{"compound": "CuLaSb2", "space_group": "P4/nmm", "method": "isotropic Eliashberg theory in r²SCAN", "Tc obtained from the isotropic Eliashberg equations with the r²SCAN functional [K]": 1.2, "experiment": "superconducting temperature = 1 K (by resistivity, magnetisation and heat capacity, on a single crystal)"}